First-principles data

We ran SevenNet-l3i5 (machine-learned potential) on the (110) surface of HfSiO4 [F-43m] (11.7 Å film) and found that its surface energy σ is 1.47 J m⁻². When Sc2Ge2Se3S2 [P-3m1, No. 164] is calculated with LDA, the E_f is -1.11 eV atom⁻¹. We ran PBEsol on the (10-11) facet of LiFe6Ge4 [R-3m, No. 166] (8.4 Å film) (remark: not the ground state) and found that its density of states at the Fermi energy is 0.869 states/eV per atom, its spin polarization around the Fermi energy is -49.61 % and its maximum local spin moment is 1.880 μB. When Al4Sb3As [P-43m] is calculated with PBEsol, the longitudinal sound velocity vl (polycrystalline) is 4.897 km/s, the shear sound speed (polycrystalline) is 2.738 km/s and the Debye temperature from elastic wave velocities is 300.1 K. When the (010) facet of CoFe [Cmmm, No. 65] (4.0 Å film) is calculated with EAM (force field), the surface energy σ is 1.80 J m⁻². When the (110) facet of CaAu2Cd [Fm-3m, No. 225] (4.9 Å film) is calculated with AM05, the surface energy σ is 0.86 J m⁻². When CsYHgSe3 [Cmcm, No. 63] is calculated with PBEsol, the average volume per atom is 30.4 Å³/atom. Measurements on CsYHgSe3 (Cmcm) find a volume of 30.65 Å³/atom (153 K, diffraction). We ran PBEsol on InGa3PAs3 [Pm] and found that its average volume per atom is 23.3 Å³/atom.